GGA-PBE gives the (001) surface plane of ε-iron monosilicide (P2$_1$3) (11.1 Å thick film) (remark: doubtful) an E$_{vac}$ − E$_F$ of 4.56 eV.
MACE-MPA-0 (machine-learned potential) gives cubic Cd$_4$SO$_3$ (Pm$\bar{3}$m) (remark: doubtful: the cell and its end members may not have kept one structure) a mixing energy relative to CdO and CdS in the Fm$\bar{3}$m structure of 118.9 meV atom⁻¹.
GGA-PBE gives the (0001) surface plane of α-dirhodium trioxide (4.7 Å thick film) a ⟨d$_{NN}$⟩ of 1.955 angstrom, a film thickness (nucleus to nucleus) of 2.484 angstrom and a shortest interatomic distance of 1.933 angstrom.
GGA-PBE gives aluminum substituting for iridium (AlIr) in rutile iridium(IV) oxide (substituted fraction x = 1/8) a lattice constant a of 4.527 angstrom, a unit cell dimension c of 3.148 angstrom, an average distance from the impurity site to the 6 nearest atoms of 1.933 angstrom and a change in cell volume per atom of -1.913 %.
HSE06@PBE predicts that the (110) surface of SnGeO4 (I41md) (9.2 Å film) has an ionisation energy of 9.44 eV.
GGA-PBE predicts that orthorhombic strontium diiodide (SrI$_2$) (Pnma) has a lattice constant a of 12.57 angstrom, a b-axis lattice constant of 5.035 angstrom, a unit cell dimension c of 8.513 angstrom, a D$_{calc}$ of 4.208 g/cc, a ⟨d$_{NN}$⟩ of 3.357 angstrom and a shortest interatomic distance of 3.331 angstrom. Experimentally, it has a = 12.328, b = 4.92, c = 8.384 Å (diffraction, on the paper's own axes). Experimentally, SrI2 (Pbca) has a density of 4.55 g/cm³.
PBE+U gives Fe substituting for Ga in zinc-blende GaN (F-43m) (1 in 16) a net spin magnetic moment per cell of 5 μ_B and a largest atomic spin magnetic moment of 3.649 μ_B.
vdW-DF-cx predicts that the (11-20) surface of HgZnSeTe (P3m1) (8.6 Å film) (remark: doubtful: it includes the strain energy of another functional's geometry) has a surface energy of 0.30 J/m^2.
r²SCAN gives orthorhombic distrontium copper trioxide (Sr$_2$CuO$_3$) (Immm) a N(E) within ~0.2 eV of E$_F$ of 0.114 states/eV per atom.
r²SCAN predicts that the (11$\bar{2}$0) surface plane of rhombohedral TiHfCN (R3m) (4.7 Å thick film) (remark: doubtful: it includes the strain energy of another functional's geometry) has a surface energy of 3.50 J/m^2.
GGA-PBE predicts that CuTaO3 (Cmcm) has a lattice constant a of 8.041 angstrom, a b-axis lattice constant of 7.530 angstrom and a unit cell dimension c of 5.502 angstrom.
GGA-PBEsol predicts that a neutral vacant indium site (VIn) (site 3 of 6) in triclinic In$_2$PAs (P1) (24-atom simulation cell) has a mean outward displacement of first-shell atoms from the defect site of -0.296 angstrom and a largest host-atom relaxation distance of 0.402 angstrom.
GGA-PBE gives the (10$\bar{1}$0) surface plane of hcp cobalt metal (P6$_3$/mmc) (13.0 Å thick film) a surface energy of 2.28 J/m^2. As measured, Co (β (HCP), P63/mmc) has a mean surface energy of 2.1 J/m².
GGA-PBE gives the (11-20) surface of MgHgZnS3 (P3m1) (6.0 Å film) an E$_{vac}$ − E$_{CBM}$ of 3.60 eV.
GGA-PBEsol gives the (001) surface plane of orthorhombic WMo$_2$ (Cmcm) (6.7 Å thick film) (remark: doubtful) a N(E) within ~0.2 eV of E$_F$ of 0.893 states/eV per atom.
SevenNet-l3i5 (machine-learned potential) predicts that phosphorus substituting for oxygen (PO) (next to 1 Zr) in monoclinic lead zirconate titanate 50/50 (Pb$_2$ZrTiO$_6$) (Pm) (substituted fraction x = 1/18) has a substitution energy E$_{sub}$ of 3.86 eV.
GGA-PBE gives α-quartz germanium oxide (P3$_1$21) a mean atomic volume of 14.4 Å³ per atom. As measured, it has a volume of 13.53 Å³/atom (diffraction).
PET-OMat-S (machine-learned potential) predicts that monoclinic Co$_2$Cu$_2$In$_3$Al$_3$ (Pm) has a B$_0$ of 98 GPa.
DFT-LDA gives the (11-20) surface of InGaMgO4 (R3m) (8.3 Å film) a computed bandgap of 1.92 eV.
GGA-PBEsol gives bismuth substituting for platinum (BiPt) in triclinic platinous iodide (PtI$_2$) (P$\bar{1}$) (substituted fraction x = 1/12) a computed gap between the highest occupied and lowest unoccupied levels of 0.000 eV.
SevenNet-0 (machine-learned potential) gives arsenic substituting for tellurium (AsTe) in orthorhombic cadmium(II) telluride (CdTe) (Imm2) ((110)-oriented, in-plane biaxial strain of +1%, 1 of 16 sites doped) a substitution energy E$_{sub}$ of 0.93 eV.
MACE-MPA-0 (machine-learned potential) predicts that Ba8Bi2AsP (Amm2) has a mean atomic volume of 41.5 Å³ per atom.
GGA-PBEsol gives the (100) surface plane of monoclinic SnGeSi (C2/m) (d$_{slab}$ = 6.2 Å, hydrogen termination) a centre-to-centre vertical distance between the film's highest and lowest atoms other than hydrogen of 4.054 angstrom and a shortest distance between non-H atoms of 2.386 angstrom.
GGA-PBEsol gives the (001) surface plane of HT-clinoenstatite magnesium metasilicate (9.9 Å thick film) an ionisation energy of 6.19 eV.
r²SCAN gives the (010) surface plane of monoclinic Pb$_6$SeS$_5$ (C2/m) (19.2 Å thick film) an ionisation energy of 4.49 eV.
GGA-PBEsol gives indium substituting for aluminum (InAl) in cubic WAl$_{12}$ (Im$\bar{3}$) (substituted fraction x = 1/24) a N(E) within ~0.4 eV of E$_F$ of 0.331 states/eV per atom.
r²SCAN gives rutile-type ruthenium oxide a N(E) within ~0.4 eV of E$_F$ of 0.601 states/eV per atom.
DFT-LDA predicts that rhombohedral Mg$_4$Al$_3$In (R$\bar{3}$m) has a N(E) within ~0.4 eV of E$_F$ of 0.408 states/eV per atom and a mixing energy relative to MgAl and MgIn in the R$\bar{3}$m structure of 16.06 meV atom⁻¹.
r2SCAN+rVV10 predicts that the (110) surface plane of zinc-blende mercury(II) selenide (F$\bar{4}$3m) (8.7 Å thick film) has an ionisation energy of 5.55 eV. Experiment gives HgSe (F-43m) an ionisation energy of 5.8 eV (photoelectric threshold).
PBE0@PBE predicts that the (11$\bar{2}$0) surface plane of trigonal InGaAlP$_3$ (P3m1) (6.0 Å thick film) has a computed minimum direct energy gap of 2.138 eV.
PBE+D3(BJ) gives a neutral Ta-on-W antisite in TaWS2Se2 (P-6m2) (24-atom cell, from the pure elements) a defect formation energy of -1.04 eV.
r2SCAN+rVV10 gives neutral antisite molybdenum on the titanium sublattice (MoTi) in hexagonal TiMoS$_4$ (P$\bar{6}$m2) (24-atom simulation cell) a N(E) within ~0.4 eV of E$_F$ of 0.314 states/eV per atom.